First-principles data

A neutral Ti vacancy (V_Ti) in cubic TiWMn4 (#216) (24-atom supercell) was studied in MS-B86bl, where its DOS within ~0.4 eV of EF equals 1.242 states/eV per atom. Within HISS, a neutral Co vacancy (V_Co) in tetragonal SrCoRuGe2 (#119) (25-atom supercell) is found to have a DOS within ~0.4 eV of EF of 0.358 states/eV per atom. Within DFT (PBEsol), a Zn atom occupying a Li lattice site (Zn_Li) in cubic Li3SrTa4O12 (#204) (on 1 of 6 sublattice sites) is found to have a DOS within ~0.4 eV of EF of 0.176 states/eV per atom. Within v2-sregTM, a neutral Te vacancy (V_Te) in cubic La4PoTe3 (#221) (32-atom supercell) is found to have a DOS within ~0.4 eV of EF of 0.746 states/eV per atom. Within DFT (r2SCAN), a Ga atom occupying a Zn lattice site (Ga_Zn) in rhombohedral Sc4AgZn2In (#166) (on 1 of 8 sublattice sites) is found to have a DOS within ~0.4 eV of EF of 0.740 states/eV per atom. tetragonal InBi (#87) was studied in GAM, where its DOS within ~0.4 eV of EF equals 0.539 states/eV per atom. tetragonal MoCoRhCu (#119) was studied in DFT (PBEsol) (remark: doubtful: it relaxed to a cell whose proportions differ from the given one's by over 8%), where its DOS within ~0.4 eV of EF equals 0.761 states/eV per atom, its G_Hill equals 103.2 GPa, its Young's modulus E in the Hill approximation equals 274.1 GPa, its mixing energy relative to MoRh2Cu and MoCo2Cu in the I4/mmm structure equals 18.58 meV per atom, its ν (Hill average) equals 0.328 and its polycrystalline P-wave velocity equals 6.145 km/s. A Cr atom occupying a Nb lattice site (Cr_Nb) (site 3 of 3) in orthorhombic Ta7Nb5 (#65) (on 1 of 10 sublattice sites) was studied in DFT (r2SCAN), where its DOS within ~0.4 eV of EF equals 1.291 states/eV per atom. Neutral N in an interstitial position (N_i) in monoclinic Sc4As2SeS (#10) (32-atom supercell) was studied in DFT (LDA), where its DOS within ~0.4 eV of EF equals 0.385 states/eV per atom. A Nb atom occupying an Al lattice site (Nb_Al) (next to 8 Al and 4 Ti) in tetragonal TiAl2 (#141) (on 1 of 16 sublattice sites) was studied in BEEF-vdW, where its DOS within ~0.4 eV of EF equals 0.530 states/eV per atom. Within DFT (PBEsol), Na substituting for Ca in 6R-CaSi2 (R-3m) (1 in 8) is found to have a DOS within ~0.4 eV of EF of 0.163 states/eV per atom. Hf3Zr5N8 (P-1) was studied in HSE12, where its DOS within ~0.4 eV of EF equals 0.249 states/eV per atom. Within SOGGA, neutral C in an interstitial position (C_i) in tetragonal CaY3Ag4 (#123) (32-atom supercell) is found to have a DOS within ~0.4 eV of EF of 0.690 states/eV per atom. An As atom occupying a Sn lattice site (As_Sn) (site 3 of 8) in triclinic ordered Sn0.5Ge0.4375Si0.0625 (#1) (on 1 of 16 sublattice sites) was studied in vdW-DF-cx, where its DOS within ~0.4 eV of EF equals 0.199 states/eV per atom. hexagonal TaWS2Te2 (#187) was studied in rev-vdW-DF2 (remark: doubtful: a reported test of magnetic order or of stability may not show what is said of it), where its DOS within ~0.4 eV of EF equals 0.646 states/eV per atom. tetragonal LaN2 (#139) was studied in LAK, where its DOS within ~0.4 eV of EF equals 0.585 states/eV per atom. Within PBEsol+U, La2NiO4 (Cmce) is found to have a DOS within ~0.4 eV of EF of 0.270 states/eV per atom, a spin polarization near EF of -43.84 % and a maximum site-projected spin moment of 0.506 Bohr magnetons. As measured, La2NiO4 (Cmce) has an ordered moment of 1.7 μB (for Ni, roughly, by neutron diffraction). Within DFT (r2SCAN), a Pb atom occupying an Al lattice site (Pb_Al) (11-fold site) in δ-Pd2Al3 (#164) (on 1 of 27 sublattice sites) is found to have a DOS within ~0.4 eV of EF of 0.226 states/eV per atom. Within DFT (LDA), Ag substituting for Ge in WGe2 (I4/mmm) (1 in 18) is found to have a DOS within ~0.4 eV of EF of 0.345 states/eV per atom. A Ge atom occupying a Si lattice site (Ge_Si) (next to 6 Co, 1 Fe and 6 Si) in rhombohedral FeCo3Si4 (#146) (on 1 of 16 sublattice sites) was studied in hybrid DFT (HSE06), where its DOS within ~0.4 eV of EF equals 0.124 states/eV per atom, its spin polarization near EF equals 96.28 % and its maximum site-projected spin moment equals 1.127 Bohr magnetons. α′-Ag3In (Pm-3m) was studied in HSE03 (remark: doubtful), where its DOS within ~0.4 eV of EF equals 0.298 states/eV per atom. Within DFT (LDA), a Se atom occupying a S lattice site (Se_S) in rhombohedral Sc4S (#166) (on 1 of 7 sublattice sites) is found to have a DOS within ~0.4 eV of EF of 1.415 states/eV per atom. rhombohedral YMn2Si (#160) was studied in DFT (PBEsol), where its DOS within ~0.4 eV of EF equals 0.831 states/eV per atom. A B atom occupying a C lattice site (B_C) (site 2 of 8) in trigonal MoSi7C8 (#156) (x_B = 4.17%) was studied in DFT (LDA), where its DOS within ~0.4 eV of EF equals 0.167 states/eV per atom. A neutral Nb vacancy (V_Nb) (site 2 of 5) in tetragonal TaNb14Sn (#123) (32-atom supercell) was studied in HSEsol, where its DOS within ~0.4 eV of EF equals 0.836 states/eV per atom. Within hybrid DFT (HSE06), monoclinic Nb3W3Mo (#8) is found to have a DOS within ~0.4 eV of EF of 0.523 states/eV per atom. Within optB86b-vdW, a neutral Zr interstitial in ZrPd5As (P4/mmm) (28-atom cell) is found to have a DOS within ~0.4 eV of EF of 0.521 states/eV per atom. An As atom occupying a Si lattice site (As_Si) in tetragonal MgLaPdSi2 (#119) (on 1 of 10 sublattice sites) was studied in DFT (r2SCAN), where its DOS within ~0.4 eV of EF equals 0.241 states/eV per atom. Within DFT (PBEsol), a neutral Ir antisite on the Co site (Ir_Co) in tetragonal W2IrCo (#123) (32-atom supercell) is found to have a DOS within ~0.4 eV of EF of 0.579 states/eV per atom. P substituting for Se in MoCu3Se4 (P-43m) (1 in 16) was studied in DFT (PBEsol), where its DOS within ~0.4 eV of EF equals 0.676 states/eV per atom. A Hf atom occupying a Ti lattice site (Hf_Ti) in monoclinic TiBi4 (#15) (on 1 of 6 sublattice sites) was studied in BLYP, where its DOS within ~0.4 eV of EF equals 0.682 states/eV per atom. Within r2SCAN+rVV10, monoclinic Hf7ZrFe2Ni2As4 (#8) is found to have a DOS within ~0.4 eV of EF of 0.635 states/eV per atom and a mixing energy relative to Zr4FeNiAs2 and Hf4FeNiAs2 in the Pm structure of 4.573 meV per atom.